Compound & Symmetry & System & Functional & Remark & Result & experimental value \\
\hline
rhombohedral Li$_4$CuBr$_5$ & R3m & - & PET-MAD-S 1.6 (machine-learned potential) & - & second-order elastic constant C$_{44}$ 5.91 GPa; Hill-averaged Poisson ratio 0.364; longitudinal sound velocity v$_l$ (polycrystalline) 3.235 km/s; transverse acoustic velocity v$_T$ in polycrystalline form 1.496 km/s; Debye characteristic temperature from elastic data 173.4 K & - \\
rhombohedral RbNa$_2$Au$_3$BiAs & R3m & - & SevenNet-0 (machine-learned potential) & doubtful: it relaxed to a cell whose proportions differ from the given one's by over 8%; without LO-TO splitting & highest optical phonon frequency at Γ 217 1/cm & - \\
hexagonal Pd$_2$AgCu$_2$In & P-6m2 & - & SevenNet-l3i5 (machine-learned potential) & - & bulk modulus B 127 GPa & - \\
rhombohedral CuInSn$_2$O$_6$ & R3 & +2% uniaxial strain along [11-20] & r2SCAN & - & energy relative to the unstrained structure 2.938 meV per atom; uniaxial stress (tension positive) 3.952 GPa & - \\
triclinic C$_{12}$H$_{12}$N$_2$Te$_2$ & P-1 & at 6 GPa & r2SCAN+D3(BJ)-ATM & doubtful: the cell isn't fully relaxed & effective mass of electrons 0.74 m0 & - \\
orthorhombic MnGaNO & Pca2$_1$ & - & PBE0 & not the ground state & calculated band gap 2.30 eV & - \\
hexagonal MoCo$_7$ & P-6m2 & - & PET-OMat-S (machine-learned potential) & - & bulk modulus B 178 GPa & - \\
rhombohedral CBrN & R3m & - & rVV10 & - & lowest ω$_{opt}$(Γ) (< 0 if imaginary) 137.5 1/cm & - \\
rhombohedral CBrAs & R3m & -1.5% biaxial strain in the (0001) plane, other dimensions held & rVV10 & - & direction-averaged hole mass m$_h$ (harmonic mean) 0.861 m0; energy relative to the unstrained structure 0.937 meV per atom; mean in-plane stress (negative in compression) -0.369 GPa & - \\
cubic stannous selenide & F-43m & - & MACE-MPA-0 (machine-learned potential) & - & ΔE relative to I4/mmm 220.5 meV per atom & - \\
C14H8N2Se3 & Pca21 & - & r2SCAN+D3(BJ) & doubtful: the cell isn't fully relaxed & effective mass of electrons 2.70 m0 & - \\
rhombohedral Ca$_2$AuO$_2$I & R-3m & - & MACE-MPA-0 (machine-learned potential) & without LO-TO splitting & highest optical phonon frequency at Γ 521 1/cm & - \\
double perovskite Ba2MgWO6 & Fm-3m & - & r2SCAN & - & bulk modulus B 137 GPa & bulk modulus 137 GPa (powder, high-pressure equation of state) \\
HfSnS2Se2 & C2/m & - & vdW-DF3-opt2 & - & V/N 24.3 Å³ per atom & - \\
tetragonal VRh & P4/mmm & - & AM05 & - & density of electronic states g(E) within roughly 0.2 eV on either side of the Fermi level 1.074 states/eV per atom; average band velocity magnitude at E$_F$ 4.449 10⁵ m/s & - \\
monoclinic NbWGe$_2$Si$_2$ & C2/m & - & SCAN & doubtful: it includes the strain energy of another functional's geometry & formation energy from the elements -0.24 eV atom⁻¹ & - \\